| Compound | Space group | expt. | Method | Remark | Maximum zone-center phonon frequency (no LO-TO splitting) [1/cm] |
|---|---|---|---|---|---|
| BaCa3Se4 | No. 123 | - | r2SCAN+rVV10 | without LO-TO splitting | 233 |
| CuTiSn2S5 | No. 36 | - | r2SCAN+rVV10 | has imaginary modes; without LO-TO splitting | 357 |
| YNi2SbO6 | No. 146 | - | r2SCAN+U | without LO-TO splitting | 688 |
| CuAsF5 | No. 15 | - | r2SCAN+rVV10 | without LO-TO splitting | 654 |
| PbCu3V2O8Cl2 | No. 72 | - | r2SCAN | without LO-TO splitting | 889 |
| MnAlSi | No. 62 | - | r2SCAN | without LO-TO splitting | 520 |
| Sr3In2O5F2 | No. 139 | - | r2SCAN | has imaginary modes; without LO-TO splitting | 710 |
| BaGa2Ge2O8 | No. 15 | - | r2SCAN | without LO-TO splitting | 922 |
| Sr2ZnTiS5 | Cmc21 | - | r2SCAN | has imaginary modes; without LO-TO splitting | 363 |
| Bi(SO3)F | No. 11 | - | r2SCAN | without LO-TO splitting | 964 |
| Ca2FeO3Cl | No. 129 | - | r2SCAN+U | has imaginary modes; without LO-TO splitting | 697 |
| Cu2ScCrO4 | No. 164 | - | r2SCAN+U | without LO-TO splitting | 747 |
| SrBiO3 | C2/c | - | r2SCAN | without LO-TO splitting | 571 |
| rock-salt CdS | Fm-3m | CdS (F-43m): highest zone-centre phonon = 246 cm⁻¹ (film, 4.1 nm, 100 K, in situ resonant Raman) | r2SCAN | without LO-TO splitting | 138 |
| BaFeF4 | No. 36 | - | r2SCAN+U | without LO-TO splitting | 484 |
| murdochite-type Ni6MnO8 | - | - | r2SCAN+U | without LO-TO splitting | 598 |
| Sr2La2MgTi3O12 | P1 | - | r2SCAN | without LO-TO splitting | 783 |
| Mn(H2PO2)2 | R-3 | - | r2SCAN | without LO-TO splitting | 2440 |
| Ba3Fe2O8 | No. 12 | - | r2SCAN+U | has imaginary modes; without LO-TO splitting | 775 |
| C3H9BF3P | No. 11 | - | r2SCAN+rVV10 | without LO-TO splitting | 3149 |
| WO3 | Pbcm | - | r2SCAN | has imaginary modes; without LO-TO splitting | 1059 |
| ZnC4O4·2H2O | No. 15 | - | r2SCAN | without LO-TO splitting | 3543 |
| La2O2(O2) | No. 12 | - | r2SCAN | without LO-TO splitting | 906 |
| Y3Ag3ZrTe8 | No. 166 | - | r2SCAN+rVV10 | has imaginary modes; without LO-TO splitting | 186 |
| GeSbP | No. 6 | - | r2SCAN+rVV10 | without LO-TO splitting | 368 |
| Pb8Zn(BO3)6 | R-3 | - | r2SCAN | without LO-TO splitting | 1265 |
| InCr(BF4)F2 | No. 1 | - | r2SCAN+U | without LO-TO splitting | 1134 |
| BaSr(CO3)2 | No. 15 | - | r2SCAN | without LO-TO splitting | 1476 |
| Ag2AlF5 | No. 71 | - | r2SCAN | without LO-TO splitting | 599 |
| InGa2AlO6 | No. 15 | - | r2SCAN | without LO-TO splitting | 764 |
| Bi12NiO20 | No. 5 | - | r2SCAN+U | without LO-TO splitting | 627 |
| C3H4KN7O | P21 | - | r2SCAN+rVV10 | without LO-TO splitting | 3493 |